Simulation summary

## HfPd2Mn [I4/mmm, tetragonal]
r²SCAN results
theoretical density: 11.44 g/cm^3
⟨dNN⟩: 2.812 Å
length of lattice vector a: 4.105 Å
unit cell dimension c: 7.687 Å
average distance from the Mn site to its 12 nearest neighbors: 2.842 Å

## ordered Sb2S0.5Se2.5 [C2/m, monoclinic]
r²SCAN results
D(E) averaged from about 0.2 eV below to about 0.2 eV above EF: 0.101 states/eV per atom

## BaSrPdGa [R3m, rhombohedral]
PBEsol results
D(E) averaged from about 0.2 eV below to about 0.2 eV above EF: 0.987 states/eV per atom
avg. Fermi velocity vF: 3.161 10⁵ m/s
Voigt–Reuss–Hill shear modulus: 4.06 GPa
VRH Young's modulus: 11.40 GPa
elastic constant C11: 38.40 GPa
elastic constant C12: 31.59 GPa

## Ga2Al2N3As [Pmm2]
r²SCAN results
V/N: 13.3 Å³/atom

## CsAuMgTe2 [Cmme, orthorhombic], -3% (010) biaxial strain
PBEsol results
remark: without LO-TO splitting
highest-frequency Γ mode without LO–TO splitting: 292 cm⁻¹

## Mg2NiAg3 [R-3m, rhombohedral], in the Mg2NiCu3 lattice
HSE06 results
remark: without LO-TO splitting
highest-frequency Γ mode without LO–TO splitting: 436 cm⁻¹

## RbScTe2 [R-3m, rhombohedral]
PBEsol results
V/N: 32.8 Å³/atom

## CaZn2P2 [P-3m1, trigonal], -1.5% (0001) biaxial strain
PBEsol results
V/N: 18.1 Å³/atom
lab value: unstrained CaZn2P2 (P-3m1): volume 19.31 Å³/atom (diffraction)

## AgCuSn4 [P4/mmm]
HSE06 results
ΔEf: 0.09 eV atom⁻¹

## P4Te3 [R-3m, rhombohedral]
mTASK results
calculated band gap Eg: 0.00 eV

## MgGa2HfO6 [R3]
r2SCAN+D3(BJ) results
ΔEf: -2.75 eV atom⁻¹

## KVTe3 [C2221, orthorhombic]
r²SCAN results
bulk modulus B: 20 GPa

## Tl4SbBi3 [P-43m, cubic], in the In4SbBi3 lattice
HSE12s results
D(E) averaged from about 0.2 eV below to about 0.2 eV above EF: 0.103 states/eV per atom

## SnBi3 [Pmm2]
PBEsol results
ΔEf: 0.03 eV atom⁻¹

## Ba2SiO4 [Fddd, orthorhombic]
PBEsol results
remark: without LO-TO splitting
highest-frequency Γ mode without LO–TO splitting: 855 cm⁻¹
lab value: Ba2SiO4 (Pnma): highest zone-centre phonon 910 cm⁻¹ (powder, Raman)

## HfNi4Pt [F-43m]
HSE06 results
D(E) averaged from about 0.2 eV below to about 0.2 eV above EF: 0.557 states/eV per atom